Simulation summary

Q: What does r2SCAN give for Li3NpN3 (space group Pm-3m)?
A: The maximum on-site magnetic moment is 1.21 μ_B, the saturation magnetic polarisation J_s is 0.00 T and the energy by which FM order is favored over the best competing order is -63.8 meV per magnetic atom.

Q: What does r2SCAN give for Ni2Pd3Au2O8 (space group P-1)?
A: The average volume per atom is 13.8 Å³/atom.

Q: What does PBE give for VNa₄O₄F (space group #4)?
A: The computed E_gap is 4.04 eV.

Q: What does r2SCAN give for Ta₂NiS₅ (space group #63)?
A: The volumetric mass density is 5.81 g/cm³, the energy above the convex hull of competing phases is -17 meV per atom, the cohesive energy is 5.49 eV/atom and the DOS(E_F) is 0.08 per eV per atom.

Task: estimate the PBE result for PdCs₂Br₆ (space group #225).
Answer: average volume per atom 37.2 Å³/atom

Q: What does PBE give for HfO₂ (space group #139)?
A: The ΔH_f is -2.48 eV/atom.
Measurements on HfO2 (monoclinic, P21/c) find a formation enthalpy of -1144.7 kJ/mol (298 K).

Task: estimate the PBE result for half-Heusler ScNiSb (space group F-43m).
Answer: volumetric mass density 6.54 g/cm³, energy above the convex hull of competing phases -239 meV per atom and cohesive energy 4.76 eV/atom

Q: What does r2SCAN+rVV10 give for Mn2O3(OH) (space group Pmn21)?
A: The compression modulus is 135 GPa.

Task: estimate the PBE result for Ga₄MnN₅ (space group #82).
Answer: ΔH_f -0.28 eV/atom

Task: estimate the r2SCAN result for TiAlKO₄ (space group #82).
Answer: net magnetization 0.00 μ_B/atom

Q: What does r2SCAN give for Th3SiAs2 (space group P4/nmm)?
A: The volumetric mass density is 8.83 g/cm³, the energy above the convex hull of competing phases is 17 meV per atom, the cohesive energy is 6.03 eV/atom and the DOS(E_F) is 0.47 per eV per atom.

Q: What does r2SCAN+U give for Mn₃Ca₄O₇ (space group #12)?
A: The net magnetization is 0.00 μ_B/atom.

Q: What does r2SCAN give for Nb₃Si (space group #65)?
A: The average volume per atom is 16.9 Å³/atom.
Experiment gives Nb3Si (Pm-3m) a volume of 18.79 Å³/atom (diffraction).

Q: What does r2SCAN give for OsMg₂Li₃O₆ (space group #12)?
A: The computed E_gap is 1.49 eV.

Q: What does r2SCAN+U give for V₅MnO₆ (space group #12)?
A: The maximum on-site magnetic moment is 4.21 μ_B, the saturation magnetic polarisation J_s is 0.19 T and the energy by which FM order is favored over the best competing order is -257 meV per magnetic atom.

Task: estimate the DFT (r2SCAN) result for CrMn₂SbO₆ (space group #146) (start: r²SCAN).
Answer: starting DFT (r2SCAN) gap for G0W0 1.69 eV

Task: estimate the HSEsol result for ZrS4 (space group P4/nbm).
Answer: ΔH_f -1.04 eV/atom

Q: What does PBE give for CuBe3 (space group P63/mmc)?
A: The compression modulus is 135 GPa.

Task: estimate the r2SCAN result for Cs2RbBiF6 (space group R3).
Answer: ΔH_f -2.82 eV/atom

Task: estimate the r2SCAN+rVV10 result for Cs3Mo5S10F3 (space group C2).
Answer: net magnetization 0.00 μ_B/atom

Q: What does PBEsol+DMFT at 600 K with a fixed double counting give for Pd₂FeTe₂ (space group #72) (double counting: fixed, kelvin: 600)?
A: The spectral weight on magnetic ions normalised to the total at the poorer edge of the DMFT energy gap, assigned 0 if there is no gap or a broad band sets it is 0.0 %.

Task: estimate the PBE result for Rb2KInF6 (space group I4/m).
Answer: average volume per atom 19.8 Å³/atom
When it is measured, the volume is 18.76 Å³/atom (270 K, diffraction).

Q: What does HSE06+D3 give for AuLiS (space group #70)?
A: The average volume per atom is 17.7 Å³/atom.
As measured, it has a volume of 18.69 Å³/atom (153 K, diffraction).

Task: estimate the r2SCAN result for Zn₃Ni₃Hf₃H₂ (space group #189).
Answer: compression modulus 157 GPa

Task: estimate the r2SCAN result for LiSn3 (space group Pm-3m).
Answer: net magnetization 0.00 μ_B/atom

Task: estimate the PBE result for Ga₃Ni₄Ge (space group #146).
Answer: net magnetization 0.00 μ_B/atom

Task: estimate the r2SCAN result for CrLaC₂ (space group #9).
Answer: average volume per atom 14.8 Å³/atom

Task: estimate the r2SCAN+D4 result for PtSeI (space group P2/m).
Answer: net magnetization 0.00 μ_B/atom

Q: What does r2SCAN+rVV10 give for 3R-NbS₂ (space group #160)?
A: The computed minimum direct band gap is 0.32 eV.

Task: estimate the r2SCAN+U result for CrCl (space group #13).
Answer: volumetric mass density 3.40 g/cm³

Q: What does PBE give for Be₂Co₃Hf (space group #191)?
A: The volumetric mass density is 9.15 g/cm³, the energy above the convex hull of competing phases is 1 meV per atom, the cohesive energy is 5.15 eV/atom and the DOS(E_F) is 0.99 per eV per atom.

Q: What does r2SCAN give for Co₃W₄B₂ (space group #65)?
A: The volumetric mass density is 14.55 g/cm³, the energy above the convex hull of competing phases is 195 meV per atom, the cohesive energy is 6.54 eV/atom and the DOS(E_F) is 0.52 per eV per atom.